Simulation summary

Compound; Symmetry; System; Functional; Remark; Result; experimental value
(0 1 0)-oriented GeZrO₄ surface; #65; film 10.0 angstroms in thickness; PBEsol; -; ionization energy 6.96 eV; -
gamma-indium(II) selenide; -; atomically thin sheet, 1-layer; LDA (VWN); -; CBM effective mass 0.17 m₀; -
CdTaVO6; Cm; (010) surface, 3.7 Å film; PBE; -; electron affinity (EA) 4.84 eV; -
In₂AlP₂Sb; #119; Pb dopant on an In site, 1 of 10 replaced; BLYP; doubtful: it includes the strain energy of another functional's geometry; ΔE_sub 0.97 eV; -
CoBi₂SnO₆; #146; -; revTPSS; -; "computed largest eigenvalue gap in the neighborhood of the Fermi level 0.636 eV; computed energy gap between occupied and unoccupied states 0.000 eV"; -
ordered W₀.₅Mo₀.₅S₁.₅Se₀.₅; #156; Nb dopant on a W site (site 1 of 2), 1 of 6 replaced; MACE-MPA-0+D3(BJ) (machine-learned potential); -; ΔE_sub -0.63 eV; -
GeSe; R3m; -; GLLB-SC; -; computed band gap 1.03 eV; GeSe (Pnma): band gap = 1.08 eV (powder, optical reflectance)
ordered K₆CTe₀.₅Se₀.₅; #10; -; PBEsol; doubtful; cell volume per atom 44.1 Å³ per atom; -
Cs2PbGeI6; Fm-3m; -; PBEsol; -; computed band gap 0.75 eV; -
gallium orthoniobate (GaNbO₄); #65; (0 1 0) surface plane, film 13.4 angstroms in thickness; PBEsol; -; electron affinity (EA) 5.33 eV; -
(11-20)-oriented ordered In₀.₅Ga₀.₂₅Al₀.₂₅N surface; #156; film 8.4 angstroms in thickness; PBE; -; "mean nearest-neighbor separation 1.954 Å; slab thickness d between the centres of the outermost atoms 7.142 Å; separation of the closest pair of atoms 1.814 Å"; -
(0 0 1)-oriented anticotunnite sodium monosulfide surface; -; film 16.6 angstroms in thickness; PBE; doubtful: it includes the strain energy of another functional's geometry; surface energy σ 0.39 J/m^2; -
Al₃PAsSb; #156; neutral Al on the Sb site, 24 atoms/cell; r²SCAN; -; computed energy gap between occupied and unoccupied states 0.000 eV; -
CaSnSiO₅; #15; Ga dopant on a Si site, 1 of 4 replaced; RPBE; doubtful: it includes the strain energy of another functional's geometry; ΔE_sub 5.15 eV; -
(0 1 0)-oriented PbSnS₂ surface; #38; film 6.2 angstroms in thickness; r²SCAN; -; electron affinity (EA) 3.93 eV; -
In₃P₂As; #139; Pb dopant on an In site (next to 4 As and 2 P), dopant: Pb, 16.7%; WC; -; density of electronic states g(E) within roughly 0.4 eV on either side of the Fermi level 0.497 states/eV per atom; -